Calculated properties

crystal  space group  measured  method  result
tetragonal TiIr  P4/mmm  volume 14.74 Å³/atom (diffraction)  r2SCAN  average volume per atom 14.9 A^3/atom
orthorhombic In3Ga3As2P4  Pmm2  -  r2SCAN  electron band mass 0.08 m0